Ga₃Al₃As₄Sb₂ (space group P3m1) by SCAN+rVV10 => cell volume per atom 24.8 Å^3/atom
Pb3Sn2HgSe6 (space group C2/m) by HSE06 => cell volume per atom 28.1 Å^3/atom
Ba₅Bi₂OTe (space group P4/mmm) by HSE06 => cell volume per atom 39.3 Å^3/atom
BaIn (space group I4/mmm) by PBEsol => cell volume per atom 35.3 Å^3/atom
MgGaSiN₃ (space group Cc), +1% biaxial strain in the (001) plane by PBEsol => cell volume per atom 11.0 Å^3/atom
SrSc₂S₄ (space group I422) by HSE06 => cell volume per atom 26.4 Å^3/atom; vs measured: SrSc2S4 (Pnma): volume 21.44 Å³/atom (diffraction)
CoAg₄Cu₃ (space group P3m1) by PBEsol => cell volume per atom 14.1 Å^3/atom
SnSb₂O₆ (space group C2/c), -2.4% biaxial strain in the (001) plane by SOGGA11 => cell volume per atom 12.8 Å^3/atom
MnTe₂ (space group Cmce), -1.6% biaxial strain in the (001) plane by r2SCAN+rVV10 => cell volume per atom 26.7 Å^3/atom; vs measured: unstrained MnTe2 (Pa-3): volume 27.89 Å³/atom (diffraction)
Hf₃Pt (space group Pm3̄n) by MACE-MPA-0 (machine-learned potential) => cell volume per atom 19.7 Å^3/atom
Mn₃Fe₂Co₂ (space group Fmmm), +0.8% uniaxial strain along [001] by r²SCAN => cell volume per atom 12.8 Å^3/atom
Nb₅Te₂ (space group I4/mmm), -1% biaxial strain in the (001) plane by r2SCAN+D3(BJ) => cell volume per atom 20.6 Å^3/atom
C₂₂H₁₄N₂ (space group P2₁/c), at 3 GPa by rVV10 => cell volume per atom 8.1 Å^3/atom; vs measured: C22H14N2 (P21/c) at ambient pressure: volume 9.59 Å³/atom (293 K, diffraction)
PdAl₂ (space group Fm3̄m), at 16 GPa by PBEsol => cell volume per atom 15.3 Å^3/atom
Pt5S2Se4Te4 (space group P3m1) by r2SCAN+D3(BJ) => cell volume per atom 21.8 Å^3/atom
Hf₄CO (space group Pmmm) by MACE-MPA-0 (machine-learned potential) => cell volume per atom 15.8 Å^3/atom